Calculated properties

tetragonal strontium nickel tungstate, +2% uniaxial strain along [001] | GGA-PBEsol | net magnetic moment: 0.20 μB/atom
AlB2-type chromium diboride [P6/mmm], +0.5% uniaxial strain along [0001] | LDA | net magnetic moment: 0.00 μB/atom
manganese monoboride [Cmcm], +1.6% biaxial strain in the (010) plane | r²SCAN | net magnetic moment: 1.01 μB/atom; vs experiment: unstrained MnB (Cmcm): saturation moment per atom 0.77 μB (10 K, vibrating-sample magnetometry)
Sm2ZnSi [P4/mmm] | r²SCAN | net magnetic moment: 2.92 μB/atom